DFT results

formula & space group & system & theory & volume [Å³/atom] & observed \\
\hline
W2MoO9 & Cmmm, orthorhombic & biaxially strained by +1.2% in the (001) plane & DFT-PBEsol & 15 & - \\
Ba2FeNbO6 & P4/mmm, tetragonal & biaxially strained by -3% in the (001) plane & CHGNet 0.3.0 (machine-learned potential) & 14 & - \\
Cs2LiIrC6N6 & Fm-3m & +3.6% biaxial strain in the (001) plane & MACE-MPA-0 (machine-learned potential) & 21 & unstrained Cs2LiIrC6N6 (Fm-3m): volume 19.25 Å³/atom (diffraction) \\
HfZr2Ni3Al3 & Amm2, orthorhombic & - & DFT-PBE & 16 & - \\
GeSiO4 & P21 & - & DFT-PBE & 15 & - \\
Ge2SSe & Pmn21 & at 3 GPa & optB88-vdW & 22 & - \\
Mo2SSe2Te & P3m1, trigonal & biaxially strained by +1.5% in the (0001) plane & PBE+D3(BJ) & 21 & - \\
ScAl5N6 & R3, rhombohedral & - & SevenNet-l3i5+D3(BJ) (machine-learned potential) & 11 & - \\
AgNS2 & Imm2, orthorhombic & at a pressure of 8 GPa & r2SCAN+D3(BJ) & 15 & - \\
rock-salt ZrN & - & - & DFT-PBEsol & 12 & volume 11.99 Å³/atom (diffraction) \\
fcc Li & - & - & MACE-MPA-0 (machine-learned potential) & 20 & volume 21.35 Å³/atom (diffraction) \\
ZnSe & P4/nmm, tetragonal & - & PET-OMAD-S+D3(BJ) (machine-learned potential) & 20 & ZnSe (F-43m): volume 22.55 Å³/atom (diffraction) \\